Formula; Space group; System; Functional; Remark; Result; experiment
wurtzite GaP; -; -; MACE-MPA-0 (machine-learned potential); -; K0 81 GPa; GaP (zincblende, F-43m): bulk modulus = 88.7 GPa
Tl2Ba2CuO6; I4/mmm; -; vdW-DF-C09; -; ΔHf -1.69 eV per atom; -
CdZnSSe; P3m1; on the lattice of HgZnSSe; LDA; -; me* 0.08 m₀; -
Zn2TeSe; P-4m2; -0.5% biaxial strain in the (100) plane; RPBE; -; calculated smallest direct gap 0.963 eV; unstrained ZnSe0.5Te0.5 (alloy, F-43m): band gap = 2.3 eV
FeCo3; Pm-3m; -; PBE; without LO-TO splitting; top zone-centre optical mode 290 1/cm; -
HgZn2PSb; P4mm; on the lattice of HgZn2PAs; PBE; doubtful; electronic density of states near the Fermi level (within about 0.2 eV) 0.368 states/eV per atom; -
MgCd2ZnO4; Amm2; -3.6% biaxial strain in the (001) plane, other dimensions held; PBEsol; -; "strain-induced change in total energy 30.63 meV per atom; half-trace of the in-plane stress tensor (compression negative) -10.06 GPa"; -
MgZn3O4; Pm; at 2 GPa; GW (G₀W₀@PBE); -; calculated smallest direct gap 2.492 eV; Mg0.25Zn0.75O (alloy, wurtzite, P63mc): band gap = 3.8 eV (film, 300 K, optical absorption)
TaNbO4; Cmmm; at 3 GPa; PBEsol; -; "unit-cell parameter a 6.948 Å; cell parameter along the b axis 6.953 Å; unit-cell edge length c 2.863 Å; calculated density 8.114 g/cm³; mean nearest-neighbor separation 2.002 Å; min. O–1NN distance 1.992 Å"; -
tetragonal SnP; -; -3% biaxial strain in the (001) plane; PBE; -; lattice strain Δd/d0 of the (001) planes 2.461 %; -
CdMn2ZnTe4; R3m; +1.6% uniaxial strain along [11-20]; PBE; -; atomic volume 32.6 Å3/atom; -
SnCO4; C2; at 7.5 GPa; HSE06; -; calculated bandgap energy 2.91 eV; -
SnBiInTe4; -; atomically thin sheet, +0.75% biaxial strain in its plane; LDA; doubtful; CBM depth below vacuum 4.75 eV; -
K2TaSbO6; Fm-3m; -; r2SCAN; -; "calculated density 6.311 g/cm³; mean nearest-neighbor separation 2.151 Å; unit-cell parameter a 7.947 Å; average distance from the Sb site to its 6 nearest neighbors 1.987 Å"; -
CuAlF2Cl2; P4mm; -; LDA; -; ΔHf -1.96 eV per atom; -
Hf2CN; R-3m; +2% biaxial strain in the (11-20) plane; r2SCAN; -; "unit-cell edge length c 16.18 Å; calculated density 12.89 g/cm³; mean nearest-neighbor separation 2.293 Å; min. C–1NN distance 2.287 Å; maximum first-shell bond length around carbon 2.311 Å; lattice strain Δd/d0 of the (11-20) planes -0.964 %"; -
TaNbTe5; Pm; -; PET-OMAD-S (machine-learned potential); -; atomic volume 34.5 Å3/atom; -
YScInN3; C2/m; at 4 GPa; GLLB-SC; -; orientationally averaged effective hole mass (harmonic average) 0.669 m₀; -
rock-salt LaS; Fm-3m; -; MS2; -; atomic volume 25.1 Å3/atom; volume = 25.08 Å³/atom (diffraction)
TaO2F; P4/mmm; -0.75% uniaxial strain along [110]; HSE06@PBE; -; calculated smallest direct gap 4.339 eV; unstrained TaO2F (perovskite-type with empty A site, Pm-3m): band gap = 4.1 eV (powder, diffuse reflectance)
WTi2; I4/mmm; +0.75% biaxial strain in the (001) plane; optB88-vdW; -; "electronic density of states near the Fermi level (within about 0.2 eV) 1.717 states/eV per atom; average Fermi velocity 2.701 10⁵ m/s"; -
fcc Ba; -; -; PBEsol; -; K0 9 GPa; Ba (Im-3m): bulk modulus = 9.4 GPa (experimental value quoted from the phonon study of Mizuki et al. 1985)
MoZrSe2Te2; -; sheet; PBE; -; "electronic density of states near the Fermi level (within about 0.2 eV) 0.641 states/eV per atom; spin polarization near EF -9.77 %; largest on-site spin moment 0.233 μ_B"; -
MgSiP2; Pna21; -; PET-OMAD-S (machine-learned potential); -; ΔHf -0.41 eV per atom; -
Mg3ZnO4; R-3m; +1% uniaxial strain along [11-20], other dimensions held; PBE; -; calculated smallest direct gap 3.076 eV; -
IrPtPd2Si4; Pm; -; BLYP; -; electronic density of states near the Fermi level (within about 0.2 eV) 0.254 states/eV per atom; -
TiAlSc2O6; R32; -; MACE-MPA-0 (machine-learned potential); -; ΔHf -3.16 eV per atom; -
1T-SnSSe; -; +1.5% biaxial strain in the (0001) plane; LDA; -; lowest Γ-point phonon frequency excluding acoustic modes (imaginary reported as negative) 148.8 1/cm; -
orthorhombic SrZrO3; Pnma; -; r2SCAN; -; Debye temperature ΘD from the average sound velocity 560.5 K; -
rock-salt SnSe; Fm-3m; -; r2SCAN; -; "Voigt–Reuss–Hill shear modulus 32.23 GPa; Hill-averaged Young's modulus 80.49 GPa; elastic modulus C11 136.3 GPa; elastic modulus C12 11.90 GPa; elastic modulus C44 20.08 GPa; Poisson's ratio from the Hill-averaged bulk and shear moduli 0.249"; "SnSe (Pnma): shear modulus = 9.7 GPa (ultrasonic pulse echo), Poisson's ratio = 0.37 (ultrasonic pulse echo); SnSe (α, Pnma): Young's modulus = 39 GPa"
GaS; -; atomically thin sheet; PBE0@PBE; -; E_vac − E_VBM 7.08 eV; -
In6AlP5As2; R3m; -; revPBE; -; calculated smallest direct gap 0.193 eV; -